Relaxed structures from a DFT study of interstitial K in AlP (F-43m)

They can include metastable forms and reference structures, such as a clean host or a free molecule. Learned potentials proposed many of the starting structures, and made any amorphous part.

A periodic cell (Al27KP27, charge +1), relaxed in r2SCAN with forces of up to 0.16 eV/Å left:
55
Lattice="-8.2175 0 8.2175 0 8.2175 8.2175 -8.2175 8.2175 0" pbc="T T T"
Al -2.724 2.719 0.024
Al -5.49 5.485 0.025
Al -2.724 0.018 2.728
Al -5.475 2.74 2.746
Al -0.02 2.718 2.728
Al -8.195 5.485 2.729
Al -2.74 5.475 2.743
Al -5.49 8.191 2.729
P -4.109 4.114 4.11
P -6.846 6.844 4.113
P -9.592 9.592 4.114
Al -8.217 8.216 5.444
Al -5.492 0.017 5.495
Al -8.197 2.719 5.495
Al -2.744 2.741 5.478
Al -5.477 5.475 5.481
Al -0.02 5.486 5.494
Al -2.726 8.192 5.494
Al -10.82 5.61 5.617
Al -5.606 10.823 5.61
P -6.846 4.11 6.848
P -4.111 6.844 6.849
P -12.325 9.59 6.845
P -9.591 12.323 6.845
P -9.516 6.918 6.922
P -6.913 9.523 6.914
Al -5.492 2.72 8.199
Al -8.218 5.436 8.22
Al -2.725 5.485 8.198
Al -10.992 8.217 8.22
Al -5.441 8.217 8.218
Al -8.218 10.988 8.22
Al -8.217 16.427 8.222
P -6.921 6.92 9.515
P -9.523 9.523 9.525
P -12.329 12.325 9.513
P -9.589 4.109 9.593
P -12.324 6.845 9.59
P -15.065 9.583 9.589
P -4.111 9.59 9.595
P -6.844 12.322 9.593
P -9.587 15.062 9.59
Al -5.616 5.614 10.823
Al -10.828 10.825 10.828
Al -8.218 8.216 10.995
P -9.588 6.844 12.327
P -12.326 9.514 12.328
P -6.844 9.59 12.327
P -15.141 12.323 12.327
K -12.327 12.332 12.328
P -9.513 12.323 12.331
P -12.325 15.143 12.328
P -9.586 9.582 15.069
P -12.323 12.322 15.143
P -15.065 15.063 15.07

A periodic cell (Al27KP27, charge -1), relaxed in r2SCAN with forces of up to 0.14 eV/Å left:
55
Lattice="-8.2175 0 8.2175 0 8.2175 8.2175 -8.2175 8.2175 0" pbc="T T T"
Al -2.721 2.729 0.021
Al -0.018 2.724 2.729
Al -2.737 5.476 2.747
Al -10.935 8.231 2.734
Al -5.498 8.197 2.731
P -4.11 4.1 4.111
P -6.845 6.843 4.097
P -9.588 9.596 4.12
Al -8.213 8.203 5.443
Al -5.496 0.013 5.489
Al -8.202 2.727 5.491
Al -5.48 5.476 5.476
Al -2.719 8.197 5.493
Al -10.947 10.948 5.491
Al -8.234 13.696 5.508
Al -10.792 5.579 5.626
Al -5.636 10.831 5.616
P -6.842 4.121 6.839
P -4.099 6.842 6.85
P -9.517 6.927 6.926
P -6.91 9.511 6.905
P -12.327 9.589 6.854
P -9.58 12.318 6.86
Al -5.495 2.733 8.204
Al -8.219 5.435 8.22
Al -10.985 8.206 8.229
Al -5.449 8.207 8.214
Al -0.002 8.217 8.218
Al -8.219 10.958 8.222
Al -10.918 13.696 8.206
Al -5.513 13.696 8.234
P -6.917 6.928 9.512
P -9.526 9.513 9.536
P -12.315 12.334 9.513
P -9.594 4.12 9.6
P -12.337 6.842 9.592
P -15.065 9.599 9.584
P -4.11 9.587 9.59
P -6.853 12.319 9.578
P -9.584 15.082 9.591
Al -5.64 5.583 10.815
Al -10.795 10.842 10.822
Al -5.489 10.946 10.95
Al -8.201 13.696 10.929
Al -8.223 8.203 10.996
P -9.59 6.844 12.341
P -12.329 9.528 12.33
P -6.848 9.594 12.32
P -15.145 12.337 12.328
K -12.326 12.328 12.332
P -9.505 12.342 12.323
P -12.325 15.136 12.33
P -9.588 9.601 15.069
P -12.341 12.328 15.147
P -15.067 15.08 15.064

A periodic cell (Al27KP27, net moment 1 μB), relaxed in r2SCAN with forces of up to 0.12 eV/Å left:
55
Lattice="-8.2175 0 8.2175 0 8.2175 8.2175 -8.2175 8.2175 0" pbc="T T T"
Al -2.724 2.725 0.021
Al -2.722 0.017 2.732
Al -0.018 2.722 2.729
Al -8.199 5.482 2.72
Al -2.739 5.476 2.745
Al -5.493 8.194 2.73
P -4.109 4.108 4.111
P -6.845 6.843 4.104
P -9.589 9.593 4.117
Al -8.212 8.21 5.444
Al -5.493 0.015 5.491
Al -8.2 2.723 5.493
Al -5.478 5.475 5.479
Al -2.724 8.195 5.493
Al -10.955 10.953 5.484
Al -8.234 13.699 5.503
Al -10.808 5.595 5.622
Al -5.623 10.827 5.615
P -6.844 4.114 6.844
P -4.103 6.842 6.849
P -12.326 9.589 6.849
P -9.516 6.924 6.923
P -6.913 9.518 6.913
P -9.586 12.321 6.851
Al -5.493 2.726 8.202
Al -8.218 5.436 8.22
Al -10.99 8.21 8.225
Al -5.444 8.211 8.214
Al -8.217 10.976 8.22
Al -10.93 13.698 8.202
Al -5.503 13.698 8.238
Al -8.218 16.43 8.22
P -6.92 6.926 9.514
P -9.522 9.518 9.527
P -12.321 12.329 9.514
P -9.591 4.114 9.596
P -12.332 6.842 9.591
P -15.065 9.59 9.587
P -4.111 9.589 9.591
P -6.848 12.321 9.588
P -9.588 15.073 9.591
Al -5.628 5.597 10.817
Al -10.811 10.829 10.824
Al -8.222 8.21 10.996
Al -5.481 10.952 10.957
P -9.589 6.843 12.336
P -12.327 9.523 12.329
P -6.847 9.592 12.324
P -15.142 12.331 12.329
K -12.326 12.329 12.329
P -9.51 12.332 12.326
P -12.325 15.138 12.328
P -9.587 9.591 15.07
P -12.333 12.327 15.144
P -15.065 15.074 15.067

A periodic cell (Al27KP27, net moment 1 μB), relaxed in r2SCAN with forces of up to 0.16 eV/Å left:
55
Lattice="-8.2175 0 8.2175 0 8.2175 8.2175 -8.2175 8.2175 0" pbc="T T T"
Al -2.739 2.721 0.024
Al -2.787 5.488 2.709
Al -0.019 2.787 2.797
P -4.155 4.121 4.081
P -6.84 6.912 4.07
P -9.643 9.565 4.061
Al -2.816 2.697 5.434
Al -0.108 5.423 5.399
Al -8.195 2.73 5.493
Al -10.967 5.496 5.474
Al -5.514 5.496 5.457
Al -8.251 8.236 5.457
P -9.61 6.869 6.846
P -4.157 6.885 6.828
P -12.408 9.562 6.822
P -6.881 9.605 6.824
P -9.663 12.294 6.802
P -6.848 4.13 6.855
Al -0.873 7.313 7.341
Al -5.422 2.816 8.231
Al -8.245 5.481 8.214
Al -2.81 5.453 8.155
Al -11 8.233 8.205
Al -5.535 8.217 8.203
Al -8.271 10.956 8.181
Al -5.497 13.667 8.197
K -15.424 8.201 9.106
P -9.605 4.117 9.599
P -6.873 6.84 9.582
P -12.394 6.901 9.602
P -9.63 9.607 9.571
P -4.157 9.588 9.565
P -6.895 12.329 9.556
P -12.279 12.386 9.571
P -9.698 14.983 9.582
P -14.358 10.334 10.315
Al -5.512 5.436 10.949
Al -8.256 8.215 10.916
Al -2.807 8.198 10.92
Al -5.516 10.963 10.93
Al -10.938 11.014 10.958
Al -8.231 13.688 10.954
Al -13.462 8.341 11.211
P -9.638 6.878 12.285
P -6.888 9.589 12.285
P -12.358 15.048 12.308
P -9.56 12.348 12.356
P -15.117 12.364 12.373
P -12.152 9.708 12.515
Al -5.534 8.197 13.633
Al -13.719 11.009 13.72
Al -10.894 8.253 13.774
P -15.088 14.936 14.909
P -12.306 12.338 15.088
P -9.477 9.611 15.178

A periodic cell (Al27KP27, net moment 1 μB), relaxed in r2SCAN with forces of up to 0.11 eV/Å left:
55
Lattice="-8.2175 0 8.2175 0 8.2175 8.2175 -8.2175 8.2175 0" pbc="T T T"
Al -5.453 2.743 2.742
Al -0.046 2.709 2.687
Al -8.236 5.498 2.746
Al -5.49 8.191 2.712
P -4.088 4.113 4.11
P -6.859 6.856 4.105
P -9.606 9.556 4.084
Al -0.001 5.447 5.447
Al -5.522 10.874 5.381
Al -8.227 2.763 5.506
Al -5.481 5.478 5.465
Al -8.184 8.268 5.488
Al -10.941 10.939 5.474
K -11.112 6.457 6.553
P -4.101 6.84 6.828
P -6.789 9.612 6.806
P -9.559 12.302 6.838
P -6.851 4.138 6.865
P -12.285 9.563 6.876
P -8.898 7.575 7.571
Al -5.474 2.732 8.196
Al -2.726 5.459 8.178
Al -5.483 8.202 8.197
Al -8.156 10.948 8.202
Al -2.758 10.917 8.176
Al -5.528 13.675 8.223
Al -8.152 5.518 8.29
Al -10.856 8.487 8.499
P -9.614 4.107 9.524
P -12.304 6.865 9.549
P -6.764 6.835 9.645
P -15.068 9.577 9.558
P -4.118 9.578 9.573
P -12.288 12.307 9.551
P -6.845 12.341 9.62
P -9.584 15.052 9.554
P -9.464 9.772 9.785
Al -5.491 5.412 10.903
Al -10.95 5.475 10.933
Al -2.744 8.19 10.913
Al -8.149 8.204 10.979
Al -10.922 11.037 11.036
P -12.418 15.082 12.218
P -9.567 6.84 12.298
P -12.303 9.554 12.276
P -15.105 12.291 12.275
P -6.832 9.629 12.355
P -9.574 12.441 12.436
Al -11.841 12.855 12.855
Al -10.955 8.189 13.664
Al -5.502 8.228 13.685
P -9.593 9.57 15.033
P -15.07 15.051 15.041
P -12.474 12.19 15.058
Al -8.219 8.209 16.41

A periodic cell (Al64KP64, charge +1), relaxed in r2SCAN:
129
Lattice="-10.9567 0 10.9567 0 10.9567 10.9567 -10.9567 10.9567 0" pbc="T T T"
Al -0.004 0.002 0.005
Al -2.735 2.733 0.005
Al -5.461 5.46 0.031
Al -8.232 8.232 0.03
Al -2.735 0.002 2.736
Al -5.47 2.738 2.74
Al -0.004 2.733 2.736
Al -8.215 5.479 2.745
Al -2.739 5.468 2.74
Al -10.956 8.223 2.74
Al -5.479 8.215 2.745
Al -8.225 10.955 2.74
P -4.111 4.11 4.112
P -6.848 6.848 4.11
P -9.585 9.584 4.111
P -12.326 12.326 4.109
Al -5.461 0.031 5.462
Al -8.217 2.744 5.48
Al -2.739 2.738 5.471
Al -10.952 5.479 5.481
Al -5.479 5.479 5.48
Al -0.031 5.46 5.461
Al -13.666 8.232 5.463
Al -8.216 8.215 5.48
Al -2.744 8.215 5.48
Al -10.956 10.954 5.47
Al -5.481 10.952 5.481
Al -8.234 13.665 5.463
P -6.848 4.11 6.848
P -9.586 6.848 6.849
P -4.109 6.848 6.848
P -12.316 9.592 6.848
P -6.848 9.586 6.849
P -15.061 12.337 6.849
P -9.592 12.316 6.847
P -12.336 15.061 6.848
Al -8.233 0.028 8.233
Al -10.957 2.737 8.226
Al -5.48 2.744 8.217
Al -13.666 5.461 8.235
Al -8.216 5.478 8.217
Al -2.744 5.479 8.217
Al -10.952 8.215 8.217
Al -5.479 8.215 8.217
Al -0.029 8.232 8.233
Al -13.663 10.988 8.199
Al -8.216 10.952 8.216
Al -2.739 10.955 8.226
Al -10.988 13.663 8.198
Al -5.462 13.665 8.234
Al -16.282 8.368 8.371
Al -8.367 16.283 8.368
P -9.585 4.109 9.585
P -12.317 6.847 9.593
P -6.849 6.848 9.586
P -9.581 9.582 9.581
P -4.11 9.584 9.585
P -17.805 12.335 9.592
P -12.326 12.328 9.598
P -6.847 12.316 9.593
P -15.071 15.071 9.583
P -12.335 17.805 9.591
P -14.968 9.682 9.684
P -9.68 14.97 9.681
Al -10.947 10.948 10.947
Al -13.704 13.704 10.95
Al -8.225 2.737 10.957
Al -10.956 5.468 10.957
Al -5.481 5.479 10.952
Al -13.663 8.197 10.99
Al -8.216 8.215 10.952
Al -2.739 8.223 10.957
Al -16.454 10.988 10.989
Al -5.47 10.954 10.956
Al -8.197 13.663 10.989
Al -10.987 16.453 10.988
P -12.326 4.108 12.327
P -15.06 6.848 12.337
P -9.593 6.848 12.317
P -17.804 9.591 12.336
P -12.327 9.6 12.327
P -6.848 9.592 12.317
P -20.544 12.325 12.327
P -15.055 12.327 12.327
P -9.599 12.328 12.326
P -4.108 12.325 12.327
P -17.806 15.061 12.317
P -12.326 15.057 12.326
P -6.847 15.06 12.336
P -15.062 17.805 12.317
P -9.591 17.805 12.336
P -12.326 20.543 12.327
Al -8.235 5.461 13.666
Al -10.99 8.197 13.663
Al -5.463 8.232 13.666
Al -13.705 10.948 13.706
Al -8.199 10.989 13.662
Al -16.455 13.663 13.665
Al -10.95 13.705 13.704
Al -13.664 16.454 13.665
P -9.684 9.683 14.968
P -14.971 14.97 14.972
P -17.806 17.804 14.99
P -12.336 6.848 15.06
P -15.072 9.583 15.071
P -17.806 12.317 15.061
P -12.327 12.327 15.056
P -6.849 12.336 15.061
P -20.547 15.062 15.062
P -9.583 15.071 15.071
P -12.317 17.805 15.062
P -15.063 20.546 15.063
Al -8.371 8.369 16.282
Al -16.285 16.284 16.285
Al -10.989 10.988 16.454
Al -13.664 13.663 16.456
P -12.336 9.591 17.805
P -15.061 12.317 17.806
P -9.592 12.336 17.805
P -17.804 14.991 17.805
P -12.317 15.061 17.806
P -20.62 17.803 17.803
K -17.805 17.807 17.805
P -14.99 17.803 17.806
P -17.803 20.621 17.804
P -12.326 12.325 20.545
P -15.062 15.061 20.548
P -20.547 20.546 20.548
P -17.803 17.802 20.62

A periodic cell (Al27KP27, charge +1), relaxed in HSE06:
55
Lattice="-8.2175 0 8.2175 0 8.2175 8.2175 -8.2175 8.2175 0" pbc="T T T"
Al -2.726 2.721 0.02
Al -5.489 5.484 0.021
Al -2.726 0.014 2.73
Al -5.475 2.74 2.745
Al -0.016 2.722 2.73
Al -8.199 5.485 2.731
Al -2.741 5.473 2.744
Al -5.49 8.196 2.73
P -4.109 4.112 4.111
P -6.844 6.843 4.11
P -9.594 9.594 4.109
Al -8.217 8.216 5.437
Al -5.49 0.013 5.493
Al -8.201 2.722 5.493
Al -2.743 2.741 5.477
Al -5.476 5.473 5.479
Al -0.017 5.485 5.493
Al -2.727 8.196 5.493
Al -10.815 5.616 5.624
Al -5.612 10.816 5.617
P -6.843 4.106 6.845
P -4.108 6.843 6.846
P -12.328 9.593 6.843
P -9.593 12.327 6.844
P -9.505 6.928 6.932
P -6.923 9.511 6.925
Al -5.49 2.722 8.203
Al -8.218 5.427 8.22
Al -2.727 5.485 8.202
Al -11 8.216 8.22
Al -5.433 8.217 8.22
Al -8.218 10.994 8.22
Al -8.217 16.427 8.221
P -6.932 6.93 9.505
P -9.512 9.511 9.514
P -12.328 12.324 9.523
P -9.592 4.106 9.595
P -12.327 6.843 9.593
P -15.066 9.584 9.589
P -4.107 9.593 9.596
P -6.843 12.326 9.595
P -9.588 15.063 9.59
Al -5.622 5.619 10.815
Al -10.822 10.817 10.823
Al -8.218 8.217 11.004
P -9.591 6.843 12.33
P -12.326 9.522 12.329
P -6.842 9.593 12.331
P -15.13 12.324 12.327
K -12.327 12.33 12.328
P -9.523 12.324 12.33
P -12.326 15.133 12.329
P -9.586 9.584 15.069
P -12.324 12.323 15.134
P -15.065 15.063 15.068

A periodic cell (Al27KP27, net moment 1 μB), relaxed in HSE06:
55
Lattice="-8.2175 0 8.2175 0 8.2175 8.2175 -8.2175 8.2175 0" pbc="T T T"
Al -2.725 2.726 0.017
Al -2.724 0.011 2.733
Al -0.014 2.724 2.731
Al -8.203 5.482 2.723
Al -2.739 5.475 2.745
Al -5.492 8.199 2.732
P -4.109 4.108 4.111
P -6.843 6.842 4.102
P -9.592 9.594 4.112
Al -8.214 8.21 5.437
Al -5.492 0.011 5.49
Al -8.204 2.724 5.492
Al -5.478 5.475 5.478
Al -2.725 8.199 5.491
Al -10.954 10.954 5.482
Al -8.232 13.699 5.499
Al -10.801 5.601 5.628
Al -5.629 10.822 5.62
P -6.842 4.11 6.842
P -4.102 6.841 6.847
P -12.328 9.592 6.846
P -9.506 6.933 6.934
P -6.922 9.508 6.92
P -9.588 12.325 6.85
Al -5.492 2.727 8.206
Al -8.218 5.428 8.22
Al -10.996 8.212 8.225
Al -5.438 8.212 8.216
Al -8.217 10.981 8.221
Al -10.933 13.698 8.206
Al -5.501 13.698 8.235
Al -8.218 16.431 8.22
P -6.93 6.935 9.504
P -9.513 9.507 9.52
P -12.322 12.327 9.523
P -9.594 4.11 9.598
P -12.334 6.842 9.593
P -15.065 9.59 9.587
P -4.107 9.591 9.594
P -6.847 12.325 9.589
P -9.587 15.072 9.591
Al -5.634 5.603 10.811
Al -10.805 10.823 10.821
Al -8.221 8.21 11.004
Al -5.481 10.953 10.957
P -9.592 6.841 12.337
P -12.327 9.531 12.329
P -6.844 9.594 12.327
P -15.132 12.332 12.327
K -12.326 12.328 12.329
P -9.519 12.332 12.328
P -12.326 15.128 12.329
P -9.587 9.591 15.069
P -12.332 12.327 15.134
P -15.065 15.072 15.066

A periodic cell (Al27KP27, charge -1), relaxed in HSE06:
55
Lattice="-8.2175 0 8.2175 0 8.2175 8.2175 -8.2175 8.2175 0" pbc="T T T"
Al -2.722 2.73 0.016
Al -0.013 2.725 2.73
Al -2.736 5.476 2.746
Al -10.938 8.226 2.736
Al -5.496 8.201 2.733
P -4.11 4.103 4.111
P -6.842 6.84 4.093
P -9.59 9.596 4.115
Al -8.213 8.203 5.435
Al -5.494 0.008 5.487
Al -8.206 2.727 5.491
Al -5.48 5.476 5.477
Al -2.722 8.201 5.491
Al -10.947 10.949 5.489
Al -8.23 13.696 5.506
Al -10.785 5.586 5.634
Al -5.643 10.827 5.622
P -6.84 4.115 6.838
P -4.096 6.84 6.848
P -12.329 9.591 6.85
P -9.507 6.938 6.937
P -6.92 9.503 6.914
P -9.582 12.322 6.856
Al -5.495 2.732 8.208
Al -8.219 5.428 8.22
Al -10.992 8.208 8.229
Al -5.442 8.208 8.213
Al -0.002 8.216 8.218
Al -8.219 10.967 8.222
Al -10.92 13.695 8.209
Al -5.512 13.695 8.232
P -6.928 6.939 9.502
P -9.516 9.503 9.527
P -12.316 12.332 9.523
P -9.596 4.115 9.601
P -12.341 6.841 9.594
P -15.065 9.596 9.585
P -4.107 9.59 9.592
P -6.851 12.323 9.582
P -9.586 15.081 9.591
Al -5.647 5.589 10.807
Al -10.788 10.837 10.818
Al -8.206 13.696 10.931
Al -8.223 8.202 11.005
Al -5.488 10.948 10.951
P -9.593 6.84 12.345
P -12.329 9.539 12.33
P -6.845 9.595 12.324
P -15.135 12.338 12.326
K -12.326 12.329 12.331
P -9.515 12.341 12.325
P -12.325 15.125 12.33
P -9.588 9.598 15.069
P -12.34 12.328 15.137
P -15.066 15.079 15.063

A periodic cell (Al27KP27, charge +1), relaxed in DD-RSH-CAM:
55
Lattice="-8.2175 0 8.2175 0 8.2175 8.2175 -8.2175 8.2175 0" pbc="T T T"
Al -2.726 2.721 0.019
Al -5.489 5.484 0.021
Al -2.726 0.013 2.73
Al -5.475 2.74 2.745
Al -0.016 2.721 2.73
Al -8.2 5.484 2.731
Al -2.741 5.473 2.744
Al -5.49 8.196 2.73
P -4.109 4.112 4.111
P -6.844 6.843 4.11
P -9.594 9.594 4.109
Al -8.217 8.216 5.437
Al -5.49 0.013 5.493
Al -8.201 2.722 5.493
Al -2.743 2.74 5.477
Al -5.476 5.473 5.479
Al -0.017 5.485 5.492
Al -2.727 8.196 5.493
Al -10.815 5.616 5.623
Al -5.612 10.817 5.616
P -6.843 4.106 6.845
P -4.108 6.843 6.846
P -12.328 9.593 6.843
P -9.593 12.327 6.844
P -9.505 6.928 6.933
P -6.922 9.511 6.925
Al -5.49 2.722 8.203
Al -8.218 5.426 8.22
Al -2.727 5.484 8.202
Al -11.001 8.216 8.22
Al -5.433 8.216 8.22
Al -8.218 10.994 8.22
Al -8.217 16.427 8.221
P -6.932 6.931 9.505
P -9.513 9.511 9.514
P -12.328 12.325 9.523
P -9.592 4.106 9.595
P -12.327 6.843 9.593
P -15.066 9.584 9.589
P -4.107 9.593 9.596
P -6.843 12.327 9.595
P -9.588 15.063 9.59
Al -5.622 5.619 10.816
Al -10.822 10.817 10.823
Al -8.218 8.216 11.004
P -9.591 6.843 12.33
P -12.326 9.522 12.329
P -6.841 9.593 12.331
P -15.13 12.324 12.327
K -12.327 12.331 12.328
P -9.523 12.324 12.33
P -12.326 15.133 12.329
P -9.586 9.584 15.069
P -12.324 12.324 15.134
P -15.065 15.063 15.068

A periodic cell (Al27KP27, net moment 1 μB), relaxed in DD-RSH-CAM:
55
Lattice="-8.2175 0 8.2175 0 8.2175 8.2175 -8.2175 8.2175 0" pbc="T T T"
Al -2.725 2.726 0.017
Al -2.724 0.011 2.733
Al -0.014 2.724 2.73
Al -8.203 5.481 2.723
Al -2.739 5.475 2.745
Al -5.492 8.198 2.732
P -4.109 4.108 4.111
P -6.843 6.842 4.102
P -9.592 9.595 4.112
Al -8.214 8.21 5.437
Al -5.492 0.011 5.49
Al -8.204 2.724 5.492
Al -5.478 5.475 5.478
Al -2.725 8.198 5.491
Al -10.954 10.954 5.482
Al -8.232 13.699 5.499
Al -10.801 5.601 5.628
Al -5.628 10.822 5.619
P -6.842 4.11 6.842
P -4.102 6.841 6.847
P -12.328 9.592 6.846
P -9.588 12.325 6.85
P -9.506 6.933 6.934
P -6.921 9.508 6.92
Al -5.492 2.726 8.206
Al -8.218 5.428 8.22
Al -10.996 8.211 8.225
Al -5.438 8.212 8.216
Al -8.217 10.981 8.22
Al -10.934 13.698 8.206
Al -5.5 13.698 8.235
Al -8.218 16.43 8.22
P -6.93 6.935 9.504
P -9.514 9.508 9.52
P -12.322 12.328 9.523
P -9.594 4.11 9.598
P -12.334 6.842 9.593
P -15.065 9.591 9.587
P -4.107 9.592 9.594
P -6.847 12.325 9.589
P -9.587 15.072 9.591
Al -5.634 5.603 10.811
Al -10.806 10.823 10.822
Al -8.221 8.21 11.004
Al -5.481 10.953 10.957
P -9.592 6.842 12.337
P -12.327 9.531 12.329
P -6.844 9.594 12.327
P -15.132 12.332 12.327
K -12.326 12.329 12.329
P -9.519 12.332 12.328
P -12.326 15.129 12.329
P -9.587 9.591 15.069
P -12.332 12.327 15.135
P -15.065 15.072 15.066

A periodic cell (Al27KP27, charge -1), relaxed in DD-RSH-CAM:
55
Lattice="-8.2175 0 8.2175 0 8.2175 8.2175 -8.2175 8.2175 0" pbc="T T T"
Al -2.722 2.729 0.016
Al -0.014 2.725 2.73
Al -2.737 5.476 2.746
Al -10.938 8.226 2.736
Al -5.495 8.201 2.733
P -4.11 4.103 4.111
P -6.842 6.84 4.093
P -9.591 9.596 4.115
Al -8.213 8.203 5.435
Al -5.494 0.008 5.487
Al -8.206 2.727 5.491
Al -5.48 5.476 5.477
Al -2.723 8.201 5.491
Al -10.947 10.949 5.488
Al -8.23 13.696 5.506
Al -10.786 5.586 5.634
Al -5.641 10.827 5.622
P -6.84 4.116 6.838
P -4.096 6.84 6.848
P -12.329 9.592 6.849
P -9.506 6.939 6.937
P -6.92 9.503 6.914
P -9.582 12.323 6.856
Al -5.494 2.732 8.208
Al -8.219 5.428 8.22
Al -10.993 8.207 8.229
Al -5.441 8.207 8.213
Al -0.002 8.215 8.218
Al -8.218 10.966 8.222
Al -10.921 13.695 8.209
Al -5.511 13.695 8.232
P -6.929 6.94 9.501
P -9.516 9.503 9.527
P -12.317 12.332 9.523
P -9.596 4.115 9.601
P -12.341 6.841 9.594
P -15.065 9.597 9.585
P -4.107 9.591 9.592
P -6.851 12.323 9.582
P -9.586 15.08 9.591
Al -5.646 5.59 10.807
Al -10.79 10.836 10.818
Al -8.206 13.696 10.932
Al -8.223 8.202 11.005
Al -5.488 10.948 10.951
P -9.593 6.841 12.345
P -12.328 9.539 12.329
P -6.845 9.596 12.324
P -15.135 12.338 12.326
K -12.326 12.329 12.331
P -9.515 12.341 12.326
P -12.325 15.126 12.33
P -9.588 9.599 15.069
P -12.339 12.329 15.138
P -15.065 15.079 15.063
